DFT results

Calculations on ZrNiGe (P-62m, hexagonal) with HISS+SOC yield a calculated E_gap of 0.00 eV. Calculations on PbSbO2Br (P21/m) with DD-PBE0+SOC yield a calculated E_gap of 3.63 eV. In experiments on PbSbO2Br (alloy, I4/mmm), the band gap is 2.67 eV (UV/Vis diffuse reflectance). With HSE06 hybrid DFT, we obtain for TaIr5 (Cmmm) (-0.75% biaxial strain in the (001) plane) a calculated E_gap of 0.00 eV. Calculations on Mg2Hf2AsP3 (Pm, monoclinic) (pressurized to 3 GPa) with r²SCAN+D3(BJ) yield a calculated E_gap of 0.00 eV. Calculations on RuTeSe (Pmn21) with GW (G₀W₀@HSE06) yield a calculated E_gap of 1.26 eV. With HSE06 hybrid DFT, we obtain for Al2SSe2 (C2/m, monoclinic) a calculated E_gap of 1.88 eV. With DFT-LDA, we obtain for Ir2SOCl2 (Pm, monoclinic) a calculated E_gap of 0.87 eV. With r²SCAN+SOC, we obtain for stannite Cu2HgGeS4 (I-42m) (+1% biaxial strain in the (110) plane) a calculated E_gap of 0.27 eV. Experimentally, unstrained Cu2HgGeS4 (high-temperature orthorhombic, Pmn21) has a band gap of 1.6 eV. Calculations on TaIrGe (F-43m, cubic) with HSE06 hybrid DFT yield a calculated E_gap of 1.65 eV. Experiment gives TaIrGe (F-43m) a band gap of 1.64 eV (cubic half-Heusler (LiAlSi-type), ceramic, 300 K, UV-vis diffuse reflectance). Calculations on CaCdVO4 (Cm, monoclinic) with DFT-LDA (remark: doubtful: the gap is so narrow that the bands may be crossed or inverted) yield a calculated E_gap of 0.02 eV. With HSE06 hybrid DFT, we obtain for Fe2Co (Fd-3m, cubic) (using the Fe2Pd cell parameters) a calculated E_gap of 0.00 eV. Calculations on Ba3V2O8 (R-3m) (-1.5% biaxial strain in the (0001) plane) with DD-r²SCANH yield a calculated E_gap of 6.66 eV. In experiments on unstrained Ba3V2O8 (R-3m), the optical gap is 3.57 eV (powder, diffuse reflectance edge). Calculations on chalcopyrite AgAlTe2 (-0.8% uniaxial deformation along [110]) with r²SCAN+SOC yield a calculated E_gap of 1.53 eV. Experimentally, unstrained AgAlTe2 (chalcopyrite, I-42d) has a band gap of 2.27 eV (300 K). With HSE06 hybrid DFT, we obtain for MgIn2SiO6 (R-3, rhombohedral) a calculated E_gap of 3.93 eV. With N12-SX, we obtain for SrMg2P2 (P-3m1, trigonal) (+2.4% uniaxial deformation along [0001]) a calculated E_gap of 2.09 eV. Calculations on BeAg2SiTe4 (I-4, tetragonal) with HSE06 hybrid DFT yield a calculated E_gap of 1.72 eV.